Computed values

At the PET-OMat-S (machine-learned potential) level, tetragonal RbLi₂PbSe₄ (I4mm) (remark: without LO-TO splitting) shows a top zone-centre optical mode of 419 cm^-1.
According to PBE+D3(BJ), GaS (R-3m) (+1.2% biaxial strain in the (0001) plane) (remark: without LO-TO splitting) has a top zone-centre optical mode of 360 cm^-1. Experiment gives GaS (3R rhombohedral R-3m) a highest zone-centre phonon of 362 cm⁻¹ (film, Raman).
According to GGA-PBE, CsCl-type TiFe (remark: without LO-TO splitting) has a top zone-centre optical mode of 244 cm^-1.
At the MACE-MPA-0 (machine-learned potential) level, trigonal In₂CS (P3m1) ((0001)-plane biaxial strain: +2%) (remark: without LO-TO splitting) shows a top zone-centre optical mode of 436 cm^-1.
According to GGA-PBEsol, cubic ordered Al₀.₇₅Ga₀.₂₅N (Pm-3m) (at 12 GPa) (remark: without LO-TO splitting) has a top zone-centre optical mode of 719 cm^-1.
At the rigid-ion Morse (force field) level, tetragonal ordered BaZr₀.₅Ti₀.₅O₃ (P4/mmm) (remark: without LO-TO splitting) shows a top zone-centre optical mode of 855 cm^-1.
At the PET-OMat-S (machine-learned potential) level, tetragonal HfVS₄ (P-4m2) (remark: without LO-TO splitting) shows a top zone-centre optical mode of 380 cm^-1.
At the GFN1-xTB (tight binding) level, monoclinic PbSi₁₁ (Cm) (remark: without LO-TO splitting) shows a top zone-centre optical mode of 443 cm^-1.
According to GFN1-xTB (tight binding), rhombohedral Ga₅AlAs₆ (R3) (remark: without LO-TO splitting) has a top zone-centre optical mode of 314 cm^-1.
At the r2SCAN meta-GGA level, cubic K₃Sb (at 4 GPa) (remark: without LO-TO splitting) shows a top zone-centre optical mode of 146 cm^-1.
At the DFT-LDA level, rhombohedral AgScO₂ (R-3m) (remark: without LO-TO splitting) shows a top zone-centre optical mode of 535 cm^-1.
According to GGA-PBEsol, cubic Li3Bi (Fm-3m) (-2.25% uniaxial strain along [111]) (remark: without LO-TO splitting) has a top zone-centre optical mode of 351 cm^-1.